## tetragonal CdHgSe2 (I-42d, no. 122)
hybrid DFT (HSE06) results
volume: 29.2 Å³/atom

## rhombohedral Cd5Se3Te2 (R3m, no. 160), under uniaxial strain of +1.5% in the [0001] direction, other dimensions fixed
DFT (r2SCAN) results
energy relative to the unstrained cell: 1.654 meV/atom
uniaxial stress, positive in tension: 1.114 GPa

## W3Ru5 (P-6m2)
rev-vdW-DF2 results
calculated band gap: 0.00 eV

## SnGeAs2 (Cm)
MS1 results
remark: doubtful: it includes the strain energy of another functional's geometry
energy of mixing from GeAs and SnAs in the C2/m structure: 18.51 meV/atom

## GaS (C2/m)
HSEsol results
calculated smallest direct gap: 2.655 eV
lab value: GaS (hexagonal layered, P63/mmc): smallest direct gap 3.1 eV

## BeCd2Te3 (Cc)
SevenNet-0 (machine-learned potential) results
formation energy: -0.43 eV/atom

## GeS2 (I-42d), +1.2% biaxial strain in the (110) plane
hybrid DFT (HSE06) results
volume: 25.0 Å³/atom
lab value: unstrained GeS2 (I-42d): volume 22.88 Å³/atom (diffraction)

## L12 FePd3 (Pm-3m), at 10 GPa
DFT-PBEsol results
lowest optical phonon at the zone centre (negative if imaginary): 150.8 cm⁻¹